## Pb5C4Ge in I-4m2, +1% biaxial strain in the (001) plane
PET-OMat-S (machine-learned potential) results
remark: without LO-TO splitting
maximum zone-center phonon frequency (no LO-TO splitting): 483 cm-1

## Li4Sr3SnPbN6 in Cm
DFT-PBEsol results
remark: without LO-TO splitting
maximum zone-center phonon frequency (no LO-TO splitting): 677 cm-1

## Zn3SnTe4 in I-42m
DFT (LDA) results
remark: without LO-TO splitting
maximum zone-center phonon frequency (no LO-TO splitting): 194 cm-1

## ordered In1.5Ga0.5NAs in Cm, +0.5% biaxial strain parallel to (010)
DFT-PBEsol results
remark: without LO-TO splitting
maximum zone-center phonon frequency (no LO-TO splitting): 523 cm-1

## Mo2SSe2Te in Pm, -1% biaxial strain in the (001) plane
SevenNet-l3i5+D3(BJ) (machine-learned potential) results
remark: without LO-TO splitting
maximum zone-center phonon frequency (no LO-TO splitting): 378 cm-1

## Be6S5O in P31m
r²SCAN+D3(BJ) results
remark: without LO-TO splitting
maximum zone-center phonon frequency (no LO-TO splitting): 686 cm-1

## Al2TaC3 in P-3m1, +2% biaxial strain parallel to (10-10)
MACE-MPA-0 (machine-learned potential) results
remark: without LO-TO splitting
maximum zone-center phonon frequency (no LO-TO splitting): 588 cm-1

## ZnPt5 in C2/m
DFT-PBEsol results
remark: without LO-TO splitting
maximum zone-center phonon frequency (no LO-TO splitting): 201 cm-1

## CSe2 in Cmce, at 4.5 GPa
HSE06+D3 results
remark: without LO-TO splitting
maximum zone-center phonon frequency (no LO-TO splitting): 1331 cm-1

## tungsten carbide in Cmcm
DFT-r2SCAN results
remark: without LO-TO splitting
maximum zone-center phonon frequency (no LO-TO splitting): 589 cm-1

## Ba4ZnO5 in I4
MACE-MPA-0 (machine-learned potential) results
remark: without LO-TO splitting
maximum zone-center phonon frequency (no LO-TO splitting): 436 cm-1

## ordered Sr0.5Ca0.5Mg2SiSn in Amm2, constrained to the SrCaMg4Ga2Sn2 lattice
PET-MAD-S 1.6 (machine-learned potential) results
remark: without LO-TO splitting
maximum zone-center phonon frequency (no LO-TO splitting): 298 cm-1

## rock-salt cadmium(II) oxide, -2.25% biaxial strain parallel to (110)
DFT-HSE06 results
remark: without LO-TO splitting
maximum zone-center phonon frequency (no LO-TO splitting): 312 cm-1
experimental value: unstrained CdO (rocksalt, Fm-3m): highest zone-centre phonon 262 cm⁻¹ (infrared measurements)

## Mg2Zn2S3Te in R3m, -0.75% biaxial strain in the (0001) plane
DFT-PBEsol results
remark: without LO-TO splitting
maximum zone-center phonon frequency (no LO-TO splitting): 393 cm-1

## In3Al3NP5 in P3m1
PET-OMat-S (machine-learned potential) results
remark: without LO-TO splitting
maximum zone-center phonon frequency (no LO-TO splitting): 498 cm-1

## ordered Al0.25Ga0.75P in P3m1, strained +1.8% in shear between [0001] and [1-100]
DFT-PBEsol results
remark: without LO-TO splitting
maximum zone-center phonon frequency (no LO-TO splitting): 443 cm-1